Calculated properties

FePdPt2O6 [Cmmm]
functional: r2SCAN+U
maximum phonon frequency: 742 cm-1
highest zone-centre LO frequency: 723 cm-1
mean vibrational frequency: 393 cm-1
equivalent Debye temperature for the first phonon frequency moment: 754 K
widest phononic band gap: 0 cm-1
ZPVE: 73.1 meV atom⁻¹

selenate jarosite RbFe3(SeO4)2(OH)6
functional: r2SCAN+U
maximum phonon frequency: 3623 cm-1
highest zone-centre LO frequency: 3623 cm-1
mean vibrational frequency: 675 cm-1
equivalent Debye temperature for the first phonon frequency moment: 1295 K
widest phononic band gap: 2525 cm-1
ZPVE: 125.6 meV atom⁻¹

BaMg2S3 [Immm]
functional: r²SCAN
maximum phonon frequency: 418 cm-1
highest zone-centre LO frequency: 418 cm-1
mean vibrational frequency: 200 cm-1
equivalent Debye temperature for the first phonon frequency moment: 384 K
widest phononic band gap: 0 cm-1
ZPVE: 37.2 meV atom⁻¹

YAgS2 [P3m1]
functional: r²SCAN
maximum phonon frequency: 342 cm-1
highest zone-centre LO frequency: 342 cm-1
mean vibrational frequency: 167 cm-1
equivalent Debye temperature for the first phonon frequency moment: 321 K
widest phononic band gap: 11 cm-1
ZPVE: 31.1 meV atom⁻¹

InGa3N4 [Cm]
functional: r²SCAN
maximum phonon frequency: 715 cm-1
highest zone-centre LO frequency: 715 cm-1
mean vibrational frequency: 394 cm-1
equivalent Debye temperature for the first phonon frequency moment: 755 K
widest phononic band gap: 173 cm-1
ZPVE: 73.2 meV atom⁻¹

Nd3Au3Bi4 [I-43d]
functional: r2SCAN+rVV10
maximum phonon frequency: 143 cm-1
mean vibrational frequency: 89 cm-1
equivalent Debye temperature for the first phonon frequency moment: 170 K
widest phononic band gap: 0 cm-1
ZPVE: 16.5 meV atom⁻¹
heat capacity per unit mass at constant volume and 298 K: 0.132 J/g·K

Cs2PdSb2 [Cmcm]
functional: r2SCAN+rVV10
maximum phonon frequency: 228 cm-1
highest zone-centre LO frequency: 228 cm-1
mean vibrational frequency: 84 cm-1
equivalent Debye temperature for the first phonon frequency moment: 160 K
widest phononic band gap: 15 cm-1
ZPVE: 15.5 meV atom⁻¹

ThOs2Si2 [I4/mmm]
functional: r²SCAN
maximum phonon frequency: 412 cm-1
mean vibrational frequency: 218 cm-1
equivalent Debye temperature for the first phonon frequency moment: 418 K
widest phononic band gap: 147 cm-1
ZPVE: 40.5 meV atom⁻¹
heat capacity per unit mass at constant volume and 298 K: 0.166 J/g·K

K2MnSe2 [Ibam]
functional: r2SCAN+rVV10
maximum phonon frequency: 244 cm-1
highest zone-centre LO frequency: 243 cm-1
mean vibrational frequency: 126 cm-1
equivalent Debye temperature for the first phonon frequency moment: 242 K
widest phononic band gap: 0 cm-1
ZPVE: 23.4 meV atom⁻¹

AgPdRhO4 [Imma]
functional: r²SCAN
remark: may be too low, without LO-TO splitting
maximum phonon frequency: 607 cm-1

SrPt5 [P6/mmm]
functional: r²SCAN
maximum phonon frequency: 230 cm-1
mean vibrational frequency: 116 cm-1
equivalent Debye temperature for the first phonon frequency moment: 223 K
widest phononic band gap: 0 cm-1
ZPVE: 21.6 meV atom⁻¹
heat capacity per unit mass at constant volume and 298 K: 0.137 J/g·K

silver metaborate [I-42d]
functional: r²SCAN
maximum phonon frequency: 1014 cm-1
highest zone-centre LO frequency: 999 cm-1
mean vibrational frequency: 461 cm-1
equivalent Debye temperature for the first phonon frequency moment: 885 K
widest phononic band gap: 32 cm-1
ZPVE: 85.8 meV atom⁻¹

Gd3InO6 [Cmc21]
functional: r²SCAN
maximum phonon frequency: 629 cm-1
highest zone-centre LO frequency: 629 cm-1
mean vibrational frequency: 294 cm-1
equivalent Debye temperature for the first phonon frequency moment: 565 K
widest phononic band gap: 14 cm-1
ZPVE: 54.7 meV atom⁻¹

6H-perovskite Ba3ZnIr2O9
functional: r²SCAN
remark: may be too low, without LO-TO splitting
maximum phonon frequency: 737 cm-1

Rb3W2Cl9 [P63/mmc]
functional: r2SCAN+U+rVV10
maximum phonon frequency: 337 cm-1
mean vibrational frequency: 145 cm-1
equivalent Debye temperature for the first phonon frequency moment: 277 K
widest phononic band gap: 41 cm-1
ZPVE: 26.9 meV atom⁻¹
heat capacity per unit mass at constant volume and 298 K: 0.350 J/g·K

AgAuGa2O4 [P-6m2]
functional: r²SCAN
remark: may be too low, without LO-TO splitting
maximum phonon frequency: 707 cm-1

Sr3LaRhO6 [R-3c]
functional: r²SCAN
maximum phonon frequency: 565 cm-1
highest zone-centre LO frequency: 565 cm-1
mean vibrational frequency: 271 cm-1
equivalent Debye temperature for the first phonon frequency moment: 520 K
widest phononic band gap: 0 cm-1
ZPVE: 50.4 meV atom⁻¹

Ca2Mg2CuP3 [P63/mmc]
functional: r²SCAN
maximum phonon frequency: 392 cm-1
highest zone-centre LO frequency: 392 cm-1
mean vibrational frequency: 219 cm-1
equivalent Debye temperature for the first phonon frequency moment: 421 K
widest phononic band gap: 0 cm-1
ZPVE: 40.8 meV atom⁻¹

Ca2Al3O5(OH)3 [Cmce]
functional: r²SCAN
maximum phonon frequency: 3817 cm-1
highest zone-centre LO frequency: 3817 cm-1
mean vibrational frequency: 651 cm-1
equivalent Debye temperature for the first phonon frequency moment: 1249 K
widest phononic band gap: 2258 cm-1
ZPVE: 121.1 meV atom⁻¹

B3N3H3Br3 [Pnma]
functional: r2SCAN+rVV10
maximum phonon frequency: 3539 cm-1
highest zone-centre LO frequency: 3539 cm-1
mean vibrational frequency: 838 cm-1
equivalent Debye temperature for the first phonon frequency moment: 1607 K
widest phononic band gap: 2019 cm-1
ZPVE: 155.8 meV atom⁻¹

Nb3Sb [Pm-3n]
functional: r²SCAN
maximum phonon frequency: 259 cm-1
mean vibrational frequency: 170 cm-1
equivalent Debye temperature for the first phonon frequency moment: 327 K
widest phononic band gap: 0 cm-1
ZPVE: 31.7 meV atom⁻¹
heat capacity per unit mass at constant volume and 298 K: 0.235 J/g·K
experiment: Debye temperature = 345 K (by calorimetry)

Ba3MgUS6 [R-3c]
functional: r2SCAN+rVV10
maximum phonon frequency: 331 cm-1
highest zone-centre LO frequency: 328 cm-1
mean vibrational frequency: 170 cm-1
equivalent Debye temperature for the first phonon frequency moment: 326 K
widest phononic band gap: 0 cm-1
ZPVE: 31.6 meV atom⁻¹

CaMgGeO4 [Pnma]
functional: r²SCAN
maximum phonon frequency: 834 cm-1
highest zone-centre LO frequency: 834 cm-1
mean vibrational frequency: 379 cm-1
equivalent Debye temperature for the first phonon frequency moment: 728 K
widest phononic band gap: 100 cm-1
ZPVE: 70.6 meV atom⁻¹

Ca2MgAs2 [Cmc21]
functional: r2SCAN+rVV10
maximum phonon frequency: 337 cm-1
highest zone-centre LO frequency: 334 cm-1
mean vibrational frequency: 174 cm-1
equivalent Debye temperature for the first phonon frequency moment: 334 K
widest phononic band gap: 0 cm-1
ZPVE: 32.4 meV atom⁻¹